{"compound": "cubic RuP3", "space_group": "Im-3", "method": "DFT-PBE", "bulk modulus [GPa]": 152}
{"compound": "monoclinic Yb2OsRh3B4", "space_group": "C2", "system": "without spin polarization", "method": "DFT-r2SCAN", "bulk modulus [GPa]": 175}
{"compound": "Sc2SnS", "space_group": "R-3m", "method": "DFT-PBE", "bulk modulus [GPa]": 79}
{"compound": "MgHfS3", "space_group": "Fddd", "method": "DFT-r2SCAN", "bulk modulus [GPa]": 65}
{"compound": "V2B3", "space_group": "Cmcm", "method": "DFT-PBE", "bulk modulus [GPa]": 281}
{"compound": "ScZrRh6Be", "space_group": "F-43m", "method": "DFT-r2SCAN", "bulk modulus [GPa]": 206}
{"compound": "Gd5Au10Cd3In2", "space_group": "I4/mmm", "method": "DFT-r2SCAN", "bulk modulus [GPa]": 95}
{"compound": "tetragonal Ta5Re3Ni4", "space_group": "P4/mmm", "method": "DFT-r2SCAN", "bulk modulus [GPa]": 267}
{"compound": "LiTi3O2N2", "space_group": "C2/m", "method": "DFT-r2SCAN", "bulk modulus [GPa]": 228}
{"compound": "LuSi", "space_group": "Pnma", "method": "DFT-r2SCAN", "bulk modulus [GPa]": 101}
{"compound": "tetragonal KLiO", "space_group": "P4/nmm", "method": "DFT-r2SCAN", "bulk modulus [GPa]": 44}
{"compound": "orthorhombic LiBO", "space_group": "Imma", "method": "DFT-PBE", "bulk modulus [GPa]": 147}
{"compound": "tetragonal NbSiO4", "space_group": "I41/amd", "method": "DFT-PBE", "bulk modulus [GPa]": 194}
{"compound": "cubic TiOs3", "space_group": "Pm-3m", "method": "DFT-PBE", "bulk modulus [GPa]": 307}
{"compound": "BaAl2As2O7", "space_group": "Cm", "method": "DFT-r2SCAN", "bulk modulus [GPa]": 47}
{"compound": "TlNiCl3", "space_group": "P63/mmc", "method": "r²SCAN+rVV10", "bulk modulus [GPa]": 39}
{"compound": "orthorhombic NbFeP", "space_group": "Pnma", "method": "DFT-PBE", "bulk modulus [GPa]": 250}
{"compound": "Ti5MoSi4", "space_group": "P4/m", "method": "DFT-r2SCAN", "bulk modulus [GPa]": 166}
{"compound": "orthorhombic TcSb", "space_group": "Pnma", "method": "DFT-r2SCAN", "bulk modulus [GPa]": 150}
{"compound": "hexagonal KGaGe", "space_group": "P-6m2", "method": "DFT-r2SCAN", "bulk modulus [GPa]": 34}
{"compound": "Sr2LaVO6", "space_group": "Cmc21", "method": "DFT-r2SCAN", "bulk modulus [GPa]": 75}
{"compound": "trigonal LiAlH4 (LAH)", "space_group": "P3121", "method": "DFT-r2SCAN", "bulk modulus [GPa]": 7}
{"compound": "monoclinic Cs4NiPdO4", "space_group": "C2/m", "method": "r²SCAN+rVV10", "bulk modulus [GPa]": 64}
{"compound": "cubic Tm4Ag9In3", "space_group": "Pm-3m", "method": "DFT-PBE", "bulk modulus [GPa]": 80}
{"compound": "Na2BaHgP2", "space_group": "Pmc21", "method": "r²SCAN+rVV10", "bulk modulus [GPa]": 36}
{"compound": "Na3As-type sodium phosphide", "method": "r²SCAN+rVV10", "bulk modulus [GPa]": 28, "observed": "bulk modulus 26.5 GPa (hexagonal Na3As-type, powder, 300 K, XRD pressure-volume data)"}
{"compound": "pyrochroite Mn(OH)2", "space_group": "P-3m1", "method": "r²SCAN+rVV10", "bulk modulus [GPa]": 58, "observed": "bulk modulus 41 GPa (powder, neutron diffraction under pressure)"}
{"compound": "hexagonal CoCu3In2", "space_group": "P63/mmc", "method": "DFT-r2SCAN", "bulk modulus [GPa]": 114}
{"compound": "B1 holmium monosulfide", "method": "DFT-r2SCAN", "bulk modulus [GPa]": 108}
{"compound": "trigonal Pt5Sn", "space_group": "P-3m1", "method": "DFT-PBE", "bulk modulus [GPa]": 214}
{"compound": "rhombohedral Pr2BeMnO6", "space_group": "R-3", "method": "DFT-r2SCAN", "bulk modulus [GPa]": 191}
{"compound": "triclinic MgVO3", "space_group": "P-1", "system": "without spin polarization", "method": "DFT-PBE", "bulk modulus [GPa]": 143}